Calculated properties

Calculations on tetragonal CsLiHgTe2 (I-4m2) with HSE06 yield a volume of 34.4 Å³/atom.
With TPSS, we obtain for cubic HfIn3N4 (Pm-3m) (-0.8% biaxial strain in the (110) plane) a volume of 12.8 Å³/atom.
With vdW-DF2, we obtain for BSi2As (I-42d) a volume of 17.5 Å³/atom.
With WC, we obtain for tetragonal ScTiAg8 (P4/m) a volume of 16.8 Å³/atom.
Calculations on tetragonal Pb6CdSe7 (I4/mmm) (-0.5% biaxial strain in the (110) plane) with MACE-MPA-0 (machine-learned potential) yield a volume of 29.1 Å³/atom.
Calculations on tetragonal ordered GaP0.8Sb0.2 (I-4m2) with N12 yield a volume of 21.4 Å³/atom.
With PBEsol, we obtain for Au2MgSiO4 (C2/m) a volume of 11.2 Å³/atom.
Calculations on tetragonal YZrIr2Al (I-4m2) with MACE-MPA-0 (machine-learned potential) yield a volume of 19.9 Å³/atom.
Calculations on RuIr4 (R-3m) with SevenNet-l3i5 (machine-learned potential) yield a volume of 14.4 Å³/atom.
With optPBE-vdW, we obtain for rhombohedral graphite (C) (R-3m) (at 1.5 GPa) a volume of 8.7 Å³/atom. As measured, C (R-3m) at ambient pressure has a volume of 8.74 Å³/atom (diffraction).
With LDA, we obtain for tetragonal CsRbGeCl4 (I4mm) a volume of 30.1 Å³/atom.
With r2SCAN, we obtain for PtAu3 (Pmmm) a volume of 16.9 Å³/atom.
Calculations on galena (PbS) (Fm-3m) with r2SCAN yield a volume of 26.7 Å³/atom. As measured, PbS (Fm-3m) has a volume of 25.86 Å³/atom (120 K, diffraction).
Calculations on monoclinic NbAu (P21/m) with r2SCAN yield a volume of 17.7 Å³/atom.
Calculations on monoclinic PbSn2ZnS4 (Cm) (-1.5% biaxial strain in the (100) plane) with PBEsol yield a volume of 23.7 Å³/atom.
With r2SCAN, we obtain for tetragonal MgNi2Ga (P4/mmm) a volume of 12.8 Å³/atom.
With PET-OMAD-S+D3(BJ) (machine-learned potential), we obtain for Tl2In3P3S3 (Pm) a volume of 25.7 Å³/atom.
With PBEsol+D3(BJ), we obtain for cubic Sr3AlO (Pm-3m) a volume of 25.7 Å³/atom.
With PBEsol, we obtain for KTlSeS (Ima2) a volume of 27.0 Å³/atom.
Calculations on trigonal CaRu2S6 (P-31m) with MACE-MPA-0 (machine-learned potential) yield a volume of 19.1 Å³/atom.
With r2SCAN, we obtain for HfIrPtNi (Pmmm) a volume of 14.8 Å³/atom.
Calculations on Sr2Au (Pnnm) with HISS yield a volume of 43.0 Å³/atom.
Calculations on triclinic ordered Mo0.5W0.5C (P-1) with r2SCAN yield a volume of 11.3 Å³/atom.
With rSCAN, we obtain for rhombohedral CaCu (R-3m) a volume of 26.7 Å³/atom.